Calculations on Mg3SrSiN4 (#88) with optB88-vdW yield an a-axis length of 11.577 Å and a cell parameter along the c axis of 13.566 Å. Experimentally, it has a = 11.495, c = 13.512 Å (293 K, diffraction).
Calculations on chalcopyrite zinc silicon phosphide (#122) with rev-vdW-DF2 yield a theoretical minimum direct band gap of 1.31 eV. When it is measured, the smallest direct gap is 3.03 eV (80 K, thermoreflection).